Calculated properties

[HSE06] InAlO3 (R3c), +4.5% biaxial strain in the (11-20) plane: calculated band-gap energy = 3.75 eV
[vdW-DF-cx] matlockite-type BaFBr: calculated band-gap energy = 5.24 eV [experiment: band gap = 8.3 eV (excitation spectrum threshold)]